Benchmark for C20H10F10 (P-1)

Volume
- experiment: 11.21 Å³/atom (293 K, diffraction)
- calculated, r2SCAN+rVV10: 10.07 Å³/atom